Computed values

When the (112̄0) surface plane of CuPt-type In₀.₅Al₀.₅P (6.0 Å thin film) is calculated with PBE+D3(BJ), the valence band maximum below the vacuum level is 5.46 eV. When the (112̄0) surface plane of SiC (space group No. 187) (6.2 Å thin film) is calculated with GGA-PBEsol, the valence band maximum below the vacuum level is 5.17 eV. Experiment gives SiC (cubic, F-43m) an ionisation energy of 7 eV (photoemission threshold). We ran r²SCAN on the (010) surface plane of Pb₃Se₂Te (space group No. 11) (4.4 Å thin film) and found that its valence band maximum below the vacuum level is 4.94 eV. We ran PBE+D3(BJ) on an isolated sheet of SnGe₂S₃Se₃ (space group No. 157) (1 ML) (remark: doubtful) and found that its valence band maximum below the vacuum level is 5.71 eV. When the (112̄0) surface plane of BaAgAs (space group No. 194) (9.1 Å thin film) is calculated with WC, the valence band maximum below the vacuum level is 3.15 eV. When an isolated sheet of 2H ε-GaSe (4-layer-thick film) is calculated with rev-vdW-DF2, the valence band maximum below the vacuum level is 5.33 eV. Experimentally, GaSe (P-6m2) has an ionisation energy of 5.4 eV (ultraviolet photoemission in ultrahigh vacuum). We ran rev-vdW-DF2 on a sheet of HfPtS4 (space group C2/m) (2 layers) and found that its valence band maximum below the vacuum level is 6.31 eV. When a sheet of Ga2TeS is calculated with LDA (remark: doubtful), the valence band maximum below the vacuum level is 4.82 eV. We ran HSE on an isolated sheet of Sb₂Se₃ (space group No. 62) (1 ML) and found that its valence band maximum below the vacuum level is 5.57 eV. In the lab, Sb2Se3 (orthorhombic, Pbnm setting, Pnma) shows an ionisation energy of 5.13 eV ((100) face, XPS valence band edge and secondary electron cut-off). We ran GGA-PBE on the (10-10) surface of wurtzite InN (space group P63mc) (9.3 Å film) and found that its valence band maximum below the vacuum level is 5.14 eV. We ran LDA on the (112̄0) surface plane of Si₃Ge₂Sn (space group No. 156) (slab thickness 6.0 Å, H-passivated) and found that its valence band maximum below the vacuum level is 4.84 eV. We ran LDA on an isolated sheet of MoSSe (space group No. 8) (1 ML) (remark: doubtful) and found that its valence band maximum below the vacuum level is 5.70 eV. We ran GGA-PBE on the (001) surface plane of ZrOSe (space group No. 198) (8.7 Å thin film) and found that its valence band maximum below the vacuum level is 4.61 eV. When a (101)-cut slab of BaZn₂As₂ (around 8 Å in thickness, indices relative to the ordered structure's axes) is calculated with GGA-PBEsol, the valence band maximum below the vacuum level is 4.47 eV. We ran rev-vdW-DF2 on an isolated sheet of orthorhombic TlI (3-layer-thick film) and found that its valence band maximum below the vacuum level is 5.26 eV. Measurements on TlI (Cmcm) find an ionisation energy of 5.6 eV (photoelectric emission). When an isolated sheet of Sb₂Te₂Se is calculated with GGA-PBE (remark: doubtful), the valence band maximum below the vacuum level is 5.02 eV. When the (010) surface plane of In₂GaAsP₂ (space group No. 9) (18.5 Å thin film) is calculated with r²SCAN+D3(BJ), the valence band maximum below the vacuum level is 5.35 eV. We ran r²SCAN on the (112̄0) surface plane of ordered Cd₀.₅Zn₀.₅Se (space group No. 160) (4.1 Å thin film) and found that its valence band maximum below the vacuum level is 6.05 eV. When a neutral W-on-Mo antisite defect in a sheet of ordered W₀.₅Mo₀.₅S₂ (cell size N_atoms = 36) is calculated with GGA-PBE, the valence band maximum below the vacuum level is 5.83 eV. When an isolated sheet of WSSe (space group No. 160) (3-layer-thick film) is calculated with PBE+D3(BJ) (remark: doubtful), the valence band maximum below the vacuum level is 5.60 eV. We ran HSE on an isolated sheet of BiSb₃Se₂Te₄ (space group No. 8) (2-layer-thick film) (remark: doubtful) and found that its valence band maximum below the vacuum level is 4.92 eV. When a (11-20) film of InGaPAs (about 8 Å thick (on the ordered crystal's own axes)) is calculated with GGA-PBE, the valence band maximum below the vacuum level is 5.21 eV. When the (010) surface plane of ordered Cd₀.₆Zn₀.₄Se₀.₈Te₀.₂ (space group No. 8) (8.6 Å thin film) is calculated with SCAN, the valence band maximum below the vacuum level is 5.90 eV. When the (100) surface plane of t-ZrO₂ (3.6 Å thin film) is calculated with GGA-PBE, the valence band maximum below the vacuum level is 6.10 eV. We ran GGA-PBE on the (112̄0) surface plane of Ba₂PCl (space group No. 166) (4.6 Å thin film) and found that its valence band maximum below the vacuum level is 2.99 eV. We ran GGA-PBEsol on the (112̄0) surface plane of ordered In₀.₅Al₀.₅As₀.₅Sb₀.₅ (space group No. 156) (13.0 Å thin film) and found that its valence band maximum below the vacuum level is 4.92 eV. When the (010) surface plane of Zn₂SiO₄ (space group No. 55) (14.1 Å thin film) is calculated with GGA-PBE, the valence band maximum below the vacuum level is 5.70 eV. When an isolated sheet of MnP₂SnSe₆ is calculated with LDA, the valence band maximum below the vacuum level is 4.94 eV. We ran GGA-PBE on the (010) surface of In3Al2PAs4 (space group Cm) (4.2 Å film) and found that its valence band maximum below the vacuum level is 5.37 eV. When a sheet of 3R-WS2 (space group R3m) (2 layers) is calculated with GGA-PBEsol (remark: doubtful), the valence band maximum below the vacuum level is 5.40 eV. In the lab, WS2 (R3m) shows an ionisation energy of 5.74 eV (film, 1 layer). We ran PW91 on the (010) surface plane of Ta₂O₅ (space group No. 59) (19.7 Å thin film) and found that its valence band maximum below the vacuum level is 5.38 eV. We ran r²SCAN on the (101) surface plane of InTe (space group No. 140) (8.1 Å thin film) and found that its valence band maximum below the vacuum level is 4.31 eV.